Calculated properties

compound  space group  system  functional  remark  result  expt.
MoNiCu  P-6m2, no. 187  -  LDA  -  computed E_gap 0.00 eV  -
LaRhAsO  P4/nmm  -  HSE06  -  computed E_gap 0.00 eV  -
CdHgZnS3  P3m1, no. 156  -  r2SCAN  -  harmonic average of the effective mass of holes over crystal directions 0.290 m_0  -
Cu2CdTiS4  I-42m  -  PBEsol  -  electron effective mass m* 0.82 m_0  -
BaSi2  P4332  -  LDA  -  volume per atom 24.1 A^3/atom  BaSi2 (P-3m1): volume = 25.20 Å³/atom (diffraction)
AuAgIn2O4  P-6m2, no. 187  4 GPa  PBEsol  without LO-TO splitting  highest phonon wavenumber at q = 0 (without LO–TO splitting) 669 cm^-1  -
Fe3Mo3Pt2  R32, no. 155  -  PBEsol  -  bulk modulus B 228 GPa  -
ordered In0.5Ga0.5N  R3m, no. 160  +1% (0001) biaxial strain  PET-OMAD-S (machine-learned potential)  -  volume per atom 13.6 A^3/atom  -
rhombohedral Al4C3  -  -0.75% (11-20) biaxial strain  HSE06  -  computed E_gap 2.07 eV  unstrained Al4C3 (R-3m): band gap = 2.3 eV (single crystal, optical absorption)
SrBiBS4  C2/m, no. 12  -  rev-vdW-DF2  doubtful: it includes the strain energy of another functional's geometry  heat of formation -1.03 eV per atom  -
Ag3Cu  I4/mmm  on the lattice of Pd3Cu  HSE06  -  electronic density of states near the Fermi level (within about 0.2 eV) 0.215 states/eV per atom; mean Fermi velocity ⟨v_F⟩ 15.43 10⁵ m/s  -
CoSb2-type IrN2  -  ε_[100] = -1.5%, uniaxial  LDA  -  computed E_gap 0.36 eV  -
SrCa5P3At3  Cm, no. 8  6 GPa  r2SCAN  -  lattice parameter a 7.295 Å; lattice constant b 12.63 Å; lattice constant c 7.648 Å; D_calc 5.024 g/cm3; mean nearest-neighbour distance 2.897 Å  -
Ga2Se2Te  Immm  -  PBEsol  -  lowest zone-center optical phonon frequency (negative if imaginary) -99.88 cm^-1  -
CoMoF6  R-3  -  LDA  not the ground state; doubtful: it relaxed to a cell whose proportions differ from the given one's by over 8%  magnetization M 0.12 μB per atom  -
Sr6Ag3AlSn2  C2, no. 5  -  r2SCAN  -  electronic density of states near the Fermi level (within about 0.4 eV) 0.636 states/eV per atom; highest Γ-point phonon frequency of the simulation cell 217.6 cm^-1; ΔH_mix relative to Sr2AgAl (Amm2) and Sr2AgSn (Amm2) -5.438 meV per atom  -